First-principles data

Formula; Space group; Case; Theory; Remark; Result; measured
MoW3Te8; Imm2; -; LAK; doubtful; reciprocal of the direction-averaged inverse hole effective mass 0.491 m₀; -
YSO; Cm, no. 8; Cm-type order, 82% pairs of dissimilar atoms; BLYP; -; V/N 19.5 Å³ per atom; -
dimanganese nitride (Mn2N); Pbcn, no. 60; non-spin-polarized; PBEsol; -; calculated band gap 0.00 eV; -
FeReGe; P63/mmc, no. 194; -; MACE-MPA-0 (machine-learned potential); -; bulk elastic modulus 254 GPa; -
wurtzite CdS; P63mc; -; GW (G0W0@PBE); -; calculated band gap 2.04 eV; band gap = 2.42 eV (bulk)
Mo5WN3; P3m1, no. 156; -; vdW-DF-C09; -; D(E) averaged from about 0.2 eV below to about 0.2 eV above EF 0.552 states/eV per atom; -
RhTlCs2F6; Fm-3m, no. 225; -; PBEsol; -; V/N 19.3 Å³ per atom; -
Y5CsS8; C2/m, no. 12; -; r2SCAN; -; me* 0.66 m₀; -
Bi2UO6; P-3m1, no. 164; -; HSE06; -; "calculated minimum direct band gap 3.146 eV; reciprocal of the direction-averaged inverse hole effective mass 1.335 m₀"; -
TiFe3Al2; P4/mmm; -3.6% biaxial strain in the (001) plane; PBEsol; -; strain along the (001) plane normal 3.502 %; -
Sn3Co8Mn4Si; R-3m, no. 166; -; r2SCAN; -; "D(E) averaged from about 0.4 eV below to about 0.4 eV above EF 0.460 states/eV per atom; largest atomic spin magnetic moment 3.451 Bohr magnetons"; -
NbGaBa2O6; Fm-3m, no. 225; -; PBEsol; -; calculated band gap 3.36 eV; -
C2H7N3O2; P-1, no. 2; (010) in-plane biaxial strain of +2.4%; r2SCAN+D3(BJ); -; V/N 7.8 Å³ per atom; unstrained C2H7N3O2 (P-1): volume = 7.98 Å³/atom (293 K, diffraction)
C4H12CuN2O6; C2/c; -; vdW-DF-C09; -; formation energy from the elements -0.71 eV per atom; -
Cu2AlRh; Pmm2, no. 25; -; PBEsol; -; bulk elastic modulus 174 GPa; -
CoIrScGe; F-43m, no. 216; under 20 GPa pressure; PBEsol; -; net magnetic moment μ 0.25 μB/atom; -
Pt2La2SiGe3; Amm2, no. 38; uniaxially strained by +1.5% along [001]; OFR2; -; D(E) averaged from about 0.2 eV below to about 0.2 eV above EF 0.361 states/eV per atom; -
WCo7; Fm-3m; -; HSE06; -; calculated band gap 0.00 eV; -
YNiSi; I41md; -; HISS; -; calculated band gap 0.00 eV; -
ZnMg2As2; Ibam, no. 72; +3% strain along [001], no Poisson relaxation; PBEsol; -; "E(ε) − E(0) 4.295 meV per atom; applied uniaxial stress (σ > 0 for tension) 2.319 GPa"; -
Ni5Pt4; I4/mmm, no. 139; (001) in-plane biaxial strain of +1.6%; PBEsol; -; strain along the (001) plane normal -1.937 %; -
PbS; P63mc; +1% biaxial strain in the (0001) plane; r2SCAN-L; -; calculated band gap 0.53 eV; unstrained PbS (phase not stated): band gap = 0.41 eV (bulk crystal)
MnFe5Ga4; P4/mmm; +2.25% shear strain between [100] and [001]; OFR2; -; "D(E) averaged from about 0.2 eV below to about 0.2 eV above EF 1.076 states/eV per atom; spin polarisation of the electronic states near the Fermi level -33.06 %; largest atomic spin magnetic moment 2.352 Bohr magnetons"; -
ScBiS3; R3c; -1% biaxial strain in the (0001) plane; HSE06; -; me* 0.64 m₀; -
Ba2NiAg3Si2; P3m1; -; MACE-MPA-0 (machine-learned potential); -; lowest zone-center optical phonon frequency (negative if imaginary) 36.78 cm^-1; -
α-AuTi; -; (001) in-plane biaxial strain of +2%, no out-of-plane cell relaxation; r2SCAN; -; "average nearest-neighbor distance ⟨dNN⟩ 2.756 angstrom; shortest Ti–X distance (X in the first shell) 2.756 angstrom; distance from Ti to its farthest first-shell neighbor 3.394 angstrom"; -
Ni3AgSb2Bi; Cm; -; MACE-MPA-0 (machine-learned potential); -; lowest zone-center optical phonon frequency (negative if imaginary) 53.54 cm^-1; -
V2HfN2; Immm, no. 71; -; r2SCAN; -; elastic Debye temperature θD 559.6 K; -
post-perovskite PtCaO3; -; under +1.5% shear between [100] and [010]; PET-OMAD-S (machine-learned potential); -; "E(ε) − E(0) 0.644 meV per atom; shear stress τ 1.202 GPa"; -
Cd2Zn2S2SeTe; Amm2, no. 38; -; PBEsol; -; me* 0.09 m₀; -
GeGa4STe6; P-3m1; -; optB88-vdW; doubtful: it includes the strain energy of another functional's geometry; formation energy from the elements -0.17 eV per atom; -
Pt4ScSr3; P4/mmm, no. 123; -; SevenNet-0 (machine-learned potential); -; V/N 23.5 Å³ per atom; -